With r2SCAN+rVV10, we obtain for the (021) facet of In5Au3Ca2 (Cmc21, #36) a surface energy of 1.0 J/m2.
Calculations on Pt7Cu (Fm-3m) with Eliashberg theory (on r2SCAN's linear response, with PBEsol's spin-orbit correction) yield a product of λ and the phonons' mean square energy of 80.3 meV² and a logarithmic mean energy of the phonons that couple in r2SCAN, with any correction for spin-orbit coupling of 11.5 meV.
With r²SCAN, we obtain for Ga2CaS4 (Cccm, #66) (remark: without LO-TO splitting) a highest zone-center phonon of 414 cm-1.
Calculations on the (31-1) facet of GaSiO3 (C2/c, #15) with r²SCAN yield a surface energy of 1.0 J/m2.
Calculations on Y3Ni3Sb4 (I-43d) with r2SCAN+rVV10, with independent particles yield a film's extinction coefficient k at 365 nm of 2.58 and a film's refractive index n at 365 nm of 3.12.
Calculations on ZrLi2TeO6 (R3, #146) with HSE06 (remark: without LO-TO splitting) yield a highest zone-center phonon of 833 cm-1.
With r2SCANh, we obtain for Pb4Hf3TiO12 (Pm) a magnetic moment of 0.0 μB/atom.
With r2SCAN+rVV10, we obtain for Bi3Pd2Sr3 (Cmcm, #63) a calculated band gap of 0.0 eV.
With r2SCAN+rVV10, we obtain for PtCo3Te8 (C2/m, #12) a shear modulus of 23 GPa and a Young's modulus of 61 GPa.
With r²SCAN, we obtain for AgPm2 (P4/mmm, #123) a volume of 29 Å³/atom.
With r2SCAN+rVV10, with independent particles, we obtain for Bi3Se2 (R-3m, #166) a film's extinction coefficient k at 248 nm of 2.38 and a film's refractive index n at 248 nm of 0.77.
Calculations on Bi3Ba4O10 (I4/mmm, #139) with r²SCAN yield a density of 7.49 g/cm³, an energy above competing phases of 23 meV/atom, a cohesive energy of 4.61 eV/atom and a states at Fermi level of 0.15 per eV per atom.
With HSE06, we obtain for InMg2CuSe4 (Cm, #8) a calculated least direct gap of 1.04 eV, a calculated band gap with spin-orbit coupling of 1.02 eV, a density of 4.39 g/cm³ and an energy above competing phases of 28 meV/atom.
With r2SCAN, from the optical spectrum, we obtain for La2GeSi2 (Cmcm) a plasma energy of the free electrons of 2.92 eV.
With strained cells' stresses (r2SCAN), we obtain for InYBa2Se5 (Cmc21, #36) a longitudinal modulus, as AMSET was given it of 66 GPa.
With r2SCANh, we obtain for BaTi2O5 (Pnma) a volume of 14 Å³/atom. In the lab, BaTi2O5 (C2) shows a volume of 12.70 Å³/atom (293 K, diffraction).
With r²SCAN, we obtain for the (110) facet of Nb5Si4 (P41212, #92) a work function of 4.5 eV.
Calculations on Bi2SnS4 (R-3m) with strained cells' levels (r2SCAN, without spin-orbit coupling) yield an electrons' deformation potential of 4.1 eV.
With r²SCAN, we obtain for the (10-13) facet of Ti3Zn2O8 (P63mc, #186) a surface energy of 1.0 J/m2.
With r²SCAN, we obtain for SnAl12Mg16 (I-43m, #217) a magnetic moment of 0.0 μB/atom.
Calculations on VO (Pmmn, #59) with HSE06 yield a free path beyond which half of the heat is carried at 300 K by the Boltzmann equation in HSE06 of 69.8 nm, a share of the heat-carrying phonons' scattering that is by four-phonon collisions at 300 K by the Boltzmann equation in HSE06 of 6.4 % and a rise in the lattice thermal conductivity in HSE06 at 300 K with one isotope of each element of 0.07 %.
Calculations on the (11-26) facet of TiZnF6 (R-3, #148) with r2SCAN+U+rVV10 yield a surface energy of 0.6 J/m2.
With Meep, on PBEsol, we obtain for CoIn (P6/mmm) (gap: HSE06) a mask's difference in best focus between two pitches of 11.6 nm and a contrast of the mask's dense lines of 92.8 %.
Calculations on CuHgTeI (Pmma) with r²SCAN yield a density of 6.77 g/cm³, an energy above competing phases of 23 meV/atom and a cohesive energy of 2.19 eV/atom.
Calculations on pyrochlore Ca2Sb2O7 with Boltzmann equation in the hybrid HSE06 yield a share of the lattice thermal conductivity that is tunnelling between modes at 300 K by the Boltzmann equation in HSE06 of 4.40 %, a ratio of the best direction's lattice thermal conductivity to the worst's at 300 K by the Boltzmann equation in HSE06 of 1.00, a lattice thermal conductivity in its worst direction at 300 K by the Boltzmann equation in HSE06 of 11.04 W/(m K), a mean width of the phonons, as a share of their frequency, in HSE06 at 300 K of 1.2 % and a mean lattice thermal conductivity in HSE06 at 300 K of 11.04 W/(m K).
With anisotropic Eliashberg theory in PBEsol, we obtain for Sn4SbTe3 (I4/mmm) a superconducting temperature by anisotropic Eliashberg theory of 1.5 K.
Calculations on Y3P2Se (P-3m1, #164) with r²SCAN yield a shear modulus of 60 GPa and a Young's modulus of 146 GPa.
Calculations on GaLa2N3 (C2/c, #15) with r2SCAN, without spin-orbit coupling, at 300 K yield a density-of-states mass of the electrons of 1.49 mₑ and a density-of-states mass of the holes of 1.87 mₑ.
With r²SCAN, we obtain for the (11-22) facet of Co3U2Si (P63/mmc, #194) a surface energy of 2.1 J/m2.
Calculations on GaMg6Ge2 (Immm, #71) (wavelength: 1240, thickness: 10) with r2SCAN+rVV10 yield a least plasma energy over polarisations of 3.12 eV, a ratio of the second-greatest to the greatest of the three principal plasma energies of 0.89, a width of the clear window above the lowest plasmon of 0.00 eV, a reflectance at 1240 nm of 52 %, a plasmonic quality −ε1/ε2 at 1240 nm of 0.69 and a lightness L* of 72.
With r²SCAN, we obtain for Rh2Sr3Sb2 (Pbcm, #57) a volume of 27 Å³/atom.
Calculations on Cd5RhTb6 (Immm, #71) with Meep, on r2SCAN yield a contrast of the mask's dense lines of 93.7 % and a mask's difference in best focus between two pitches of 11.3 nm.